We ran PET-OMat-S (machine-learned potential) on wurtzite indium monoantimonide (uniaxial strain ε = +1.6% along [1-100]) and found that its volume is 37 A^3/atom. In experiments on unstrained InSb (F-43m), the volume is 34.12 Å³/atom (diffraction).
When Ge₅C₃ (space group No. 215) is calculated with DFT (PBE) (remark: without LO-TO splitting), the highest optical phonon frequency at Γ is 594 cm-1.
We ran SevenNet-0 (machine-learned potential) on ThIr2Si2 (space group P4/nmm) (-1.5% biaxial strain in the (001) plane) (remark: without LO-TO splitting) and found that its highest optical phonon frequency at Γ is 392 cm-1.
When WCrSiN (space group Pmm2) is calculated with SevenNet-0 (machine-learned potential) (remark: doubtful: it relaxed to a cell whose proportions differ from the given one's by over 8%), the formation energy per atom is -0.2 eV atom⁻¹.
When Si₂GeSn (space group No. 156) (uniaxial strain ε = -2.25% along [1-100]) is calculated with DFT (PBEsol), the lowest Γ-point phonon frequency excluding acoustic modes (imaginary reported as negative) is 56.86 cm-1.
When Ni₄ZrCe (space group No. 216) ((001) in-plane biaxial strain of -3%) is calculated with PET-OMat-S (machine-learned potential), the E_strain is 13.91 meV atom⁻¹ and the mean in-plane stress σ∥ (positive = tensile) is -5.342 GPa.
When Pb₉Si (space group No. 160) is calculated with DFT (PBE) (remark: doubtful), the density of states N(E) averaged over approximately EF ± 0.2 eV is 0.247 states/eV per atom.
When Co₆MoW (space group No. 187) is calculated with MACE-MPA-0 (machine-learned potential), the elastic stiffness coefficient c44 is 109.0 GPa.
We ran hybrid DFT (HSE06) on zinc zirconate (space group No. 161) and found that its calculated VBM–CBM gap is 5.3 eV.
We ran rSCAN on InGa3Al3As7 (space group Cm) and found that its electron effective mass is 0.08 mₑ.
We ran SCC-DFTB (tight binding) on Si (space group Ia-3) (+2% biaxial strain in the (001) plane) and found that its E_strain is 9.858 meV atom⁻¹ and its mean in-plane stress σ∥ (positive = tensile) is 4.137 GPa.
When Ga2AlAs3 (space group Imm2) (+2% biaxial strain in the (001) plane) is calculated with DFT (PBEsol) (remark: without LO-TO splitting), the highest optical phonon frequency at Γ is 343 cm-1.
We ran MACE-MPA-0 (machine-learned potential) on Al₂In₄As₃Sb₃ (space group No. 5) and found that its volume is 30 A^3/atom.
When tantalum heminitride (space group No. 141) is calculated with DFT (LDA), the volume is 13 A^3/atom.
When NbTaO₄ (space group No. 65) is calculated with DFT (PBEsol), the formation energy per atom is -2.7 eV atom⁻¹.
We ran DFT (PBE) on BiGaCu₆ (space group No. 187) ((0001) in-plane biaxial strain of -1%) and found that its calculated VBM–CBM gap is 0.0 eV.
We ran DFT (PBEsol) on an atomically thin sheet of GeBiSbS₄ (+1% in-plane biaxial strain) and found that its E_strain is 1.356 meV atom⁻¹ and its average in-plane stress (tensile positive) is 1.343 N/m.
When ZnHgSe₂ (space group No. 156) ((10-10) in-plane biaxial strain of +1.6%) is calculated with DFT (LDA) (remark: doubtful: the gap is so narrow that the bands may be crossed or inverted), the calculated VBM–CBM gap is 0.0 eV.
We ran DFT (PBEsol) on Mn₃Li₃SbO₈ (space group No. 12) and found that its magnetization M is 0.2 Bohr magnetons per atom.
When Al₃Ag₂Co₂ (space group No. 8) (uniaxial strain ε = -2% along [001]) is calculated with EAM (force field) (remark: doubtful: it relaxed to a cell whose proportions differ from the given one's by over 8%), the volume is 15 A^3/atom.
When Ga₂CO (space group No. 156) (at 7.5 GPa) is calculated with DFT (PBE), the volume change is -5.146 %.
When MnMgO₂ (space group No. 156) is calculated with rigid-ion Morse (force field) (remark: not the ground state), the VRH shear modulus G is 21.24 GPa, the E_VRH is 59.36 GPa, the elastic stiffness coefficient c11 is 142.2 GPa, the elastic stiffness coefficient c12 is 98.54 GPa, the elastic stiffness coefficient c13 is 89.92 GPa and the elastic stiffness coefficient c33 is 89.50 GPa.
When cubic double perovskite barium yttrium niobate ((001) in-plane biaxial strain of +0.75%) is calculated with DFT (PBE), the calculated VBM–CBM gap is 3.0 eV. Measurements on unstrained Ba2YNbO6 (Fm-3m) find a band gap of 3.8 eV (powder, diffuse reflectance).
When HfMoN2 (space group Pnnm) is calculated with DFT (PBEsol), the calculated VBM–CBM gap is 0.0 eV.